Computed values

1. AgY$_3$SiS$_7$ (P6$_3$, no. 173), temperature: 300: Boltzmann equation in PET-MAD, on a structure that the potential relaxed and DFT didn't average lattice thermal conductivity at 300 K from the Boltzmann transport equation with a machine-learned potential 1.31 W/(m·K), lattice thermal conductivity (LTC) along the highest-LTC direction, MLFF-based BTE, 300 K 1.90 W/(m·K), lattice contribution to the thermal conductivity at 300 K, minimized over direction (Boltzmann equation, ML interatomic potential) 1.02 W/(m·K), MLIP-based Boltzmann-transport lattice thermal conductivity anisotropy (highest/lowest direction) at 300 K 1.87, κ$_L$,avg (300 K, isotopically pure, BTE, MLIP) 1.33 W/(m·K), average phonon broadening relative to mode frequency at 300 K from the BTE with a machine-learning force field 2.7 %
2. YPO$_4$ (Cmcm, no. 63), temperature: 300: Boltzmann equation in PET-MAD, on a structure that the potential relaxed and DFT didn't average lattice thermal conductivity at 300 K from the Boltzmann transport equation with a machine-learned potential 10.24 W/(m·K), lattice thermal conductivity (LTC) along the highest-LTC direction, MLFF-based BTE, 300 K 12.11 W/(m·K), lattice contribution to the thermal conductivity at 300 K, minimized over direction (Boltzmann equation, ML interatomic potential) 8.63 W/(m·K), MLIP-based Boltzmann-transport lattice thermal conductivity anisotropy (highest/lowest direction) at 300 K 1.40, κ$_L$,avg (300 K, isotopically pure, BTE, MLIP) 10.26 W/(m·K), average phonon broadening relative to mode frequency at 300 K from the BTE with a machine-learning force field 1.3 % [measured: YPO4 (I41/amd): thermal conductivity = 12.02 W/(m K) (polycrystal, 98% dense, 293 K, from thermal diffusivity and specific heat)]
3. strontium lanthanum oxide SrLa$_2$O$_4$ (R-3m, no. 166), temperature: 300: Boltzmann equation in PET-MAD, on a structure that the potential relaxed and DFT didn't average lattice thermal conductivity at 300 K from the Boltzmann transport equation with a machine-learned potential 3.93 W/(m·K), lattice thermal conductivity (LTC) along the highest-LTC direction, MLFF-based BTE, 300 K 4.41 W/(m·K), lattice contribution to the thermal conductivity at 300 K, minimized over direction (Boltzmann equation, ML interatomic potential) 2.97 W/(m·K), MLIP-based Boltzmann-transport lattice thermal conductivity anisotropy (highest/lowest direction) at 300 K 1.49, κ$_L$,avg (300 K, isotopically pure, BTE, MLIP) 3.93 W/(m·K), average phonon broadening relative to mode frequency at 300 K from the BTE with a machine-learning force field 3.6 %
4. potassium palladium fluoride K$_2$PdF$_4$ (C2/m, no. 12), temperature: 300: Boltzmann equation in PET-MAD, on a structure that the potential relaxed and DFT didn't average lattice thermal conductivity at 300 K from the Boltzmann transport equation with a machine-learned potential 1.89 W/(m·K), lattice thermal conductivity (LTC) along the highest-LTC direction, MLFF-based BTE, 300 K 2.20 W/(m·K), lattice contribution to the thermal conductivity at 300 K, minimized over direction (Boltzmann equation, ML interatomic potential) 1.30 W/(m·K), MLIP-based Boltzmann-transport lattice thermal conductivity anisotropy (highest/lowest direction) at 300 K 1.69, κ$_L$,avg (300 K, isotopically pure, BTE, MLIP) 1.90 W/(m·K), average phonon broadening relative to mode frequency at 300 K from the BTE with a machine-learning force field 5.0 %
5. MgGeP$_2$O$_8$ (C2/m, no. 12), temperature: 300: Boltzmann equation in PET-MAD (on a structure that the potential relaxed and DFT didn't) average lattice thermal conductivity at 300 K from the Boltzmann transport equation with a machine-learned potential 8.60 W/(m·K), lattice thermal conductivity (LTC) along the highest-LTC direction, MLFF-based BTE, 300 K 11.60 W/(m·K), lattice contribution to the thermal conductivity at 300 K, minimized over direction (Boltzmann equation, ML interatomic potential) 3.80 W/(m·K), MLIP-based Boltzmann-transport lattice thermal conductivity anisotropy (highest/lowest direction) at 300 K 3.03, κ$_L$,avg (300 K, isotopically pure, BTE, MLIP) 8.70 W/(m·K), average phonon broadening relative to mode frequency at 300 K from the BTE with a machine-learning force field 1.9 %
6. potassium nickel scandium oxide KNi$_2$ScO$_6$ (C2/m, no. 12), temperature: 300: Boltzmann equation in PET-MAD, on a structure that the potential relaxed and DFT didn't average lattice thermal conductivity at 300 K from the Boltzmann transport equation with a machine-learned potential 8.29 W/(m·K), lattice thermal conductivity (LTC) along the highest-LTC direction, MLFF-based BTE, 300 K 11.68 W/(m·K), lattice contribution to the thermal conductivity at 300 K, minimized over direction (Boltzmann equation, ML interatomic potential) 1.61 W/(m·K), MLIP-based Boltzmann-transport lattice thermal conductivity anisotropy (highest/lowest direction) at 300 K 7.27, κ$_L$,avg (300 K, isotopically pure, BTE, MLIP) 8.45 W/(m·K), average phonon broadening relative to mode frequency at 300 K from the BTE with a machine-learning force field 1.3 %
7. thallium indium gallium oxide TlInGa$_2$O$_6$ (P-3m1, no. 164), temperature: 300: Boltzmann equation in PET-OMAD, on a structure that the potential relaxed and DFT didn't average lattice thermal conductivity at 300 K from the Boltzmann transport equation with a machine-learned potential 12.61 W/(m·K), lattice thermal conductivity (LTC) along the highest-LTC direction, MLFF-based BTE, 300 K 14.45 W/(m·K), lattice contribution to the thermal conductivity at 300 K, minimized over direction (Boltzmann equation, ML interatomic potential) 8.92 W/(m·K), MLIP-based Boltzmann-transport lattice thermal conductivity anisotropy (highest/lowest direction) at 300 K 1.62, κ$_L$,avg (300 K, isotopically pure, BTE, MLIP) 12.68 W/(m·K), average phonon broadening relative to mode frequency at 300 K from the BTE with a machine-learning force field 2.0 %
8. silver lanthanum selenide AgLaSe$_2$ (P-42$_1$m, no. 113), temperature: 300: Boltzmann equation in PET-MAD, on a structure that the potential relaxed and DFT didn't average lattice thermal conductivity at 300 K from the Boltzmann transport equation with a machine-learned potential 0.99 W/(m·K), lattice thermal conductivity (LTC) along the highest-LTC direction, MLFF-based BTE, 300 K 1.05 W/(m·K), lattice contribution to the thermal conductivity at 300 K, minimized over direction (Boltzmann equation, ML interatomic potential) 0.96 W/(m·K), MLIP-based Boltzmann-transport lattice thermal conductivity anisotropy (highest/lowest direction) at 300 K 1.10, κ$_L$,avg (300 K, isotopically pure, BTE, MLIP) 0.99 W/(m·K), average phonon broadening relative to mode frequency at 300 K from the BTE with a machine-learning force field 5.5 %
9. calcium magnesium antimonide CaMg$_2$Sb$_2$ (P-3m1, no. 164), temperature: 300, grain: 50: Boltzmann equation in PET-MAD, on a structure that the potential relaxed and DFT didn't average lattice thermal conductivity at 300 K from the Boltzmann transport equation with a machine-learned potential 4.87 W/(m·K), lattice thermal conductivity (LTC) along the highest-LTC direction, MLFF-based BTE, 300 K 4.90 W/(m·K), lattice contribution to the thermal conductivity at 300 K, minimized over direction (Boltzmann equation, ML interatomic potential) 4.80 W/(m·K), MLIP-based Boltzmann-transport lattice thermal conductivity anisotropy (highest/lowest direction) at 300 K 1.02, κ$_L$,avg (300 K, isotopically pure, BTE, MLIP) 4.93 W/(m·K), average phonon broadening relative to mode frequency at 300 K from the BTE with a machine-learning force field 1.6 % [measured: thermal conductivity = 4.55 W/(m K) (polycrystal, 295 K, laser flash)]
10. Li$_2$GeS$_3$ (Cmc2$_1$, no. 36), temperature: 300: Boltzmann equation in PET-MAD, on a structure that the potential relaxed and DFT didn't average lattice thermal conductivity at 300 K from the Boltzmann transport equation with a machine-learned potential 5.70 W/(m·K), lattice thermal conductivity (LTC) along the highest-LTC direction, MLFF-based BTE, 300 K 7.09 W/(m·K), lattice contribution to the thermal conductivity at 300 K, minimized over direction (Boltzmann equation, ML interatomic potential) 4.37 W/(m·K), MLIP-based Boltzmann-transport lattice thermal conductivity anisotropy (highest/lowest direction) at 300 K 1.62, κ$_L$,avg (300 K, isotopically pure, BTE, MLIP) 5.81 W/(m·K), average phonon broadening relative to mode frequency at 300 K from the BTE with a machine-learning force field 1.5 %
11. ZnSiN$_2$ (I-42d, no. 122), temperature: 300, grain: 20: Boltzmann equation in PET-MAD, on a structure that the potential relaxed and DFT didn't average lattice thermal conductivity at 300 K from the Boltzmann transport equation with a machine-learned potential 52.01 W/(m·K), lattice thermal conductivity (LTC) along the highest-LTC direction, MLFF-based BTE, 300 K 52.69 W/(m·K), lattice contribution to the thermal conductivity at 300 K, minimized over direction (Boltzmann equation, ML interatomic potential) 51.67 W/(m·K), MLIP-based Boltzmann-transport lattice thermal conductivity anisotropy (highest/lowest direction) at 300 K 1.02, κ$_L$,avg (300 K, isotopically pure, BTE, MLIP) 54.76 W/(m·K), average phonon broadening relative to mode frequency at 300 K from the BTE with a machine-learning force field 0.7 %
12. copper scandium sulfide CuScS$_2$ (P3m1, no. 156), temperature: 300: Boltzmann equation in PET-MAD, on a structure that the potential relaxed and DFT didn't average lattice thermal conductivity at 300 K from the Boltzmann transport equation with a machine-learned potential 4.42 W/(m·K), lattice thermal conductivity (LTC) along the highest-LTC direction, MLFF-based BTE, 300 K 4.78 W/(m·K), lattice contribution to the thermal conductivity at 300 K, minimized over direction (Boltzmann equation, ML interatomic potential) 3.70 W/(m·K), MLIP-based Boltzmann-transport lattice thermal conductivity anisotropy (highest/lowest direction) at 300 K 1.29, κ$_L$,avg (300 K, isotopically pure, BTE, MLIP) 4.44 W/(m·K), average phonon broadening relative to mode frequency at 300 K from the BTE with a machine-learning force field 3.0 %
13. CeThPt$_2$Sn$_2$ intermetallic (P-4m2, no. 115), temperature: 300: Boltzmann equation in PET-OMat, on a structure that the potential relaxed and DFT didn't average lattice thermal conductivity at 300 K from the Boltzmann transport equation with a machine-learned potential 2.36 W/(m·K), lattice thermal conductivity (LTC) along the highest-LTC direction, MLFF-based BTE, 300 K 2.36 W/(m·K), lattice contribution to the thermal conductivity at 300 K, minimized over direction (Boltzmann equation, ML interatomic potential) 2.36 W/(m·K), MLIP-based Boltzmann-transport lattice thermal conductivity anisotropy (highest/lowest direction) at 300 K 1.00, κ$_L$,avg (300 K, isotopically pure, BTE, MLIP) 2.38 W/(m·K), average phonon broadening relative to mode frequency at 300 K from the BTE with a machine-learning force field 2.1 %
14. rubidium yttrium rhodium oxide RbYRh$_4$O$_8$ (P-1, no. 2), temperature: 300: Boltzmann equation in PET-MAD, on a structure that the potential relaxed and DFT didn't average lattice thermal conductivity at 300 K from the Boltzmann transport equation with a machine-learned potential 7.05 W/(m·K), lattice thermal conductivity (LTC) along the highest-LTC direction, MLFF-based BTE, 300 K 11.34 W/(m·K), lattice contribution to the thermal conductivity at 300 K, minimized over direction (Boltzmann equation, ML interatomic potential) 1.28 W/(m·K), MLIP-based Boltzmann-transport lattice thermal conductivity anisotropy (highest/lowest direction) at 300 K 8.86, κ$_L$,avg (300 K, isotopically pure, BTE, MLIP) 7.07 W/(m·K), average phonon broadening relative to mode frequency at 300 K from the BTE with a machine-learning force field 0.9 %
15. potassium platinum selenide KPt$_2$Se$_3$ (R-3m, no. 166), temperature: 300: Boltzmann equation in PET-MAD, on a structure that the potential relaxed and DFT didn't average lattice thermal conductivity at 300 K from the Boltzmann transport equation with a machine-learned potential 2.25 W/(m·K), lattice thermal conductivity (LTC) along the highest-LTC direction, MLFF-based BTE, 300 K 3.12 W/(m·K), lattice contribution to the thermal conductivity at 300 K, minimized over direction (Boltzmann equation, ML interatomic potential) 0.50 W/(m·K), MLIP-based Boltzmann-transport lattice thermal conductivity anisotropy (highest/lowest direction) at 300 K 6.22, κ$_L$,avg (300 K, isotopically pure, BTE, MLIP) 2.29 W/(m·K), average phonon broadening relative to mode frequency at 300 K from the BTE with a machine-learning force field 1.6 %
16. silver actinium oxide AgAcO$_3$ (Pnma, no. 62), temperature: 300: Boltzmann equation in PET-MAD, on a structure that the potential relaxed and DFT didn't average lattice thermal conductivity at 300 K from the Boltzmann transport equation with a machine-learned potential 5.65 W/(m·K), lattice thermal conductivity (LTC) along the highest-LTC direction, MLFF-based BTE, 300 K 8.44 W/(m·K), lattice contribution to the thermal conductivity at 300 K, minimized over direction (Boltzmann equation, ML interatomic potential) 3.95 W/(m·K), MLIP-based Boltzmann-transport lattice thermal conductivity anisotropy (highest/lowest direction) at 300 K 2.14, κ$_L$,avg (300 K, isotopically pure, BTE, MLIP) 5.66 W/(m·K), average phonon broadening relative to mode frequency at 300 K from the BTE with a machine-learning force field 1.8 %
17. ZrICl (P-3m1, no. 164), temperature: 300: Boltzmann equation in PET-MAD, on a structure that the potential relaxed and DFT didn't average lattice thermal conductivity at 300 K from the Boltzmann transport equation with a machine-learned potential 10.22 W/(m·K), lattice thermal conductivity (LTC) along the highest-LTC direction, MLFF-based BTE, 300 K 15.07 W/(m·K), lattice contribution to the thermal conductivity at 300 K, minimized over direction (Boltzmann equation, ML interatomic potential) 0.50 W/(m·K), MLIP-based Boltzmann-transport lattice thermal conductivity anisotropy (highest/lowest direction) at 300 K 30.22, κ$_L$,avg (300 K, isotopically pure, BTE, MLIP) 10.35 W/(m·K), average phonon broadening relative to mode frequency at 300 K from the BTE with a machine-learning force field 0.7 %
18. NaZnOF (P3m1, no. 156), temperature: 300: Boltzmann equation in PET-MAD (on a structure that the potential relaxed and DFT didn't) average lattice thermal conductivity at 300 K from the Boltzmann transport equation with a machine-learned potential 6.90 W/(m·K), lattice thermal conductivity (LTC) along the highest-LTC direction, MLFF-based BTE, 300 K 7.50 W/(m·K), lattice contribution to the thermal conductivity at 300 K, minimized over direction (Boltzmann equation, ML interatomic potential) 5.80 W/(m·K), MLIP-based Boltzmann-transport lattice thermal conductivity anisotropy (highest/lowest direction) at 300 K 1.29, κ$_L$,avg (300 K, isotopically pure, BTE, MLIP) 7.00 W/(m·K), average phonon broadening relative to mode frequency at 300 K from the BTE with a machine-learning force field 2.7 %
19. MgSiS3 (C222), temperature: 300: Boltzmann equation in PET-MAD (on a structure that the potential relaxed and DFT didn't) average lattice thermal conductivity at 300 K from the Boltzmann transport equation with a machine-learned potential 8.70 W/(m·K), lattice thermal conductivity (LTC) along the highest-LTC direction, MLFF-based BTE, 300 K 11.20 W/(m·K), lattice contribution to the thermal conductivity at 300 K, minimized over direction (Boltzmann equation, ML interatomic potential) 6.10 W/(m·K), MLIP-based Boltzmann-transport lattice thermal conductivity anisotropy (highest/lowest direction) at 300 K 1.84, κ$_L$,avg (300 K, isotopically pure, BTE, MLIP) 8.90 W/(m·K), average phonon broadening relative to mode frequency at 300 K from the BTE with a machine-learning force field 0.8 %
20. LuAsO$_4$ (I4$_1$/amd, no. 141), temperature: 300: Boltzmann equation in PET-MAD, on a structure that the potential relaxed and DFT didn't average lattice thermal conductivity at 300 K from the Boltzmann transport equation with a machine-learned potential 9.48 W/(m·K), lattice thermal conductivity (LTC) along the highest-LTC direction, MLFF-based BTE, 300 K 12.06 W/(m·K), lattice contribution to the thermal conductivity at 300 K, minimized over direction (Boltzmann equation, ML interatomic potential) 8.19 W/(m·K), MLIP-based Boltzmann-transport lattice thermal conductivity anisotropy (highest/lowest direction) at 300 K 1.47, κ$_L$,avg (300 K, isotopically pure, BTE, MLIP) 9.49 W/(m·K), average phonon broadening relative to mode frequency at 300 K from the BTE with a machine-learning force field 1.4 %
21. lithium nitride LiN (R-3m, no. 166), temperature: 300: Boltzmann equation in PET-MAD (on a structure that the potential relaxed and DFT didn't) average lattice thermal conductivity at 300 K from the Boltzmann transport equation with a machine-learned potential 2.50 W/(m·K), lattice thermal conductivity (LTC) along the highest-LTC direction, MLFF-based BTE, 300 K 2.50 W/(m·K), lattice contribution to the thermal conductivity at 300 K, minimized over direction (Boltzmann equation, ML interatomic potential) 2.40 W/(m·K), MLIP-based Boltzmann-transport lattice thermal conductivity anisotropy (highest/lowest direction) at 300 K 1.06, κ$_L$,avg (300 K, isotopically pure, BTE, MLIP) 2.50 W/(m·K), average phonon broadening relative to mode frequency at 300 K from the BTE with a machine-learning force field 8.0 %
22. Cu2GaAlS4 (I-4), temperature: 300: Boltzmann equation in PET-MAD (on a structure that the potential relaxed and DFT didn't) average lattice thermal conductivity at 300 K from the Boltzmann transport equation with a machine-learned potential 5.40 W/(m·K), lattice thermal conductivity (LTC) along the highest-LTC direction, MLFF-based BTE, 300 K 5.50 W/(m·K), lattice contribution to the thermal conductivity at 300 K, minimized over direction (Boltzmann equation, ML interatomic potential) 5.20 W/(m·K), MLIP-based Boltzmann-transport lattice thermal conductivity anisotropy (highest/lowest direction) at 300 K 1.06, κ$_L$,avg (300 K, isotopically pure, BTE, MLIP) 5.50 W/(m·K), average phonon broadening relative to mode frequency at 300 K from the BTE with a machine-learning force field 3.5 %
23. SrGa4As4 (P-3m1), temperature: 300, grain: 50: Boltzmann equation in PET-MAD, on a structure that the potential relaxed and DFT didn't average lattice thermal conductivity at 300 K from the Boltzmann transport equation with a machine-learned potential 10.57 W/(m·K), lattice thermal conductivity (LTC) along the highest-LTC direction, MLFF-based BTE, 300 K 11.63 W/(m·K), lattice contribution to the thermal conductivity at 300 K, minimized over direction (Boltzmann equation, ML interatomic potential) 8.44 W/(m·K), MLIP-based Boltzmann-transport lattice thermal conductivity anisotropy (highest/lowest direction) at 300 K 1.38, κ$_L$,avg (300 K, isotopically pure, BTE, MLIP) 10.70 W/(m·K), average phonon broadening relative to mode frequency at 300 K from the BTE with a machine-learning force field 0.8 %
24. Ce$_2$SbON (I-4m2, no. 119), temperature: 300: Boltzmann equation in PET-OMat (on a structure that the potential relaxed and DFT didn't) average lattice thermal conductivity at 300 K from the Boltzmann transport equation with a machine-learned potential 5.40 W/(m·K), lattice thermal conductivity (LTC) along the highest-LTC direction, MLFF-based BTE, 300 K 7.20 W/(m·K), lattice contribution to the thermal conductivity at 300 K, minimized over direction (Boltzmann equation, ML interatomic potential) 1.80 W/(m·K), MLIP-based Boltzmann-transport lattice thermal conductivity anisotropy (highest/lowest direction) at 300 K 4.01, κ$_L$,avg (300 K, isotopically pure, BTE, MLIP) 5.40 W/(m·K), average phonon broadening relative to mode frequency at 300 K from the BTE with a machine-learning force field 1.7 %